DFT results

We ran HISS on GaAgSc [P6̄m2] (uniaxial [11̄00] strain of -0.75%) and found that its calculated energy band gap is 0.0 eV.
When ordered Sn₀.₄Ge₀.₆ [R3m] is calculated with GGA-PBEsol, the enthalpy of formation is 0.0 eV/atom.
We ran PBEsol+D3(BJ)+U on ordered Hg₀.₂₅Zn₀.₇₅Se [R3m] and found that its calculated energy band gap is 0.2 eV.
We ran GGA-PBEsol on BeHg3S2Se2 [Fmm2] (+1% biaxial strain in the (001) plane) and found that its mean atomic volume is 24 Å³/atom.
In the lab, Bi2HgS4 (C2/m) shows a band gap of 1.41 eV (powder, diffuse reflectance). When grumiplucite (Bi₂HgS₄) is calculated with HSE, the calculated energy band gap is 2.1 eV.
When GaPtGe [F4̄3m] is calculated with HSE (remark: without LO-TO splitting), the highest optical phonon frequency at Γ is 165 cm-1.
When Cd₃BeTeS₃ [R3m] is calculated with HSE12, the θD from elastic constants is 254.3 K.
We ran GGA-PBEsol on Cu₄La [I4/mmm] and found that its DOS within ~0.2 eV of EF is 0.425 states/eV per atom, its directionally averaged bare plasma frequency is 4.958 eV, its in-plane Drude plasma frequency is 5.151 eV, its free-carrier plasma energy in the c direction is 4.550 eV, its ρ × λ (directional average) is 13.01 10⁻¹⁶ Ω m² and its ab-plane ρ × λ is 12.14 10⁻¹⁶ Ω m².
When PbHf₂N [P6₃/mmc] is calculated with TM, the enthalpy of formation is -1.0 eV/atom.
When Mn₂NbTi [P4/mmm] is calculated with PET-OMat-S (machine-learned potential), the VRH shear modulus G is 72.68 GPa, the VRH-averaged elastic modulus E is 192.6 GPa, the elastic tensor component C11 is 339.3 GPa, the elastic tensor component C12 is 108.1 GPa, the elastic tensor component C13 is 103.7 GPa and the elastic tensor component C33 is 337.8 GPa.
When AlIn₃Sb₃As [Cm] (uniaxial strain ∥ [100]: -1.5%, transverse dimensions constant) is calculated with B3PW91, the calculated energy band gap is 1.0 eV.
We ran GGA-PBEsol on Sc2ZrAlN [P4/mmm] and found that its room-temperature resistivity is 23 uOhm cm.
We ran GGA-PBEsol on Sr3GaO [Pm-3m] and found that its mean atomic volume is 26 Å³/atom.
When ZnFe₂Y [R3m] is calculated with PBEsol+DMFT, the long-time d-shell moment in the paramagnet (maximum over sites) is 0.960 μ_B, the largest instantaneous d-shell magnetic moment is 1.962 μ_B and the m*/m_band is 2.184.
When Nb₂W₂GeSi₇ [P4mm] is calculated with r²SCAN, the DOS within ~0.4 eV of EF is 0.234 states/eV per atom.
We ran PET-OMAD-S (machine-learned potential) on SnAl₃Pd₂ [Pn3̄m] and found that its isotropic aggregate VS is 2.510 km/s and its θD from elastic constants is 318.4 K.
When ordered Ba₀.₅Ca₀.₅Te [R3m] is calculated with GGA-PBEsol, the calculated direct gap Eg,dir is 1.885 eV.
We ran optB88-vdW on YCoP2 [I-4m2] (remark: without LO-TO splitting) and found that its highest optical phonon frequency at Γ is 378 cm-1.
We ran WC on CsRbSnBrCl3I2 [C2] (remark: doubtful: it includes the strain energy of another functional's geometry) and found that its enthalpy of formation is -1.4 eV/atom.
When TiGeO₄ [I4̄m2] ((110) biaxial strain, ε∥ = -3.6%, ε⊥ = 0) is calculated with GGA-PBEsol (remark: doubtful: two programs disagree under PBEsol), the total energy per atom referenced to zero strain is 39.93 meV atom⁻¹.
When Zn₃ZrY₂ [C2/m] is calculated with r²SCAN, the lattice parameter a is 8.512 angstrom, the lattice constant b is 4.912 angstrom, the c is 6.044 angstrom, the crystal density is 6.114 g cm⁻³, the mean nearest-neighbour (NN) spacing is 2.965 angstrom and the mean bond length at the Zr site for 8-fold coordination is 3.003 angstrom.
We ran GGA-PBEsol on Hf3TiRh2 [P4mm] (-2.25% biaxial strain in the (001) plane) and found that its lowest zone-centre optic mode frequency (negative when imaginary) is 69.19 cm-1.
When Sn₂YLa [Amm2] is calculated with GGA-PBEsol, the enthalpy of formation is -0.8 eV/atom.
We ran HSE on AlGa₅P₄As₂ [P3m1] (uniaxial [112̄0] strain of +2%) (remark: without LO-TO splitting) and found that its highest optical phonon frequency at Γ is 477 cm-1.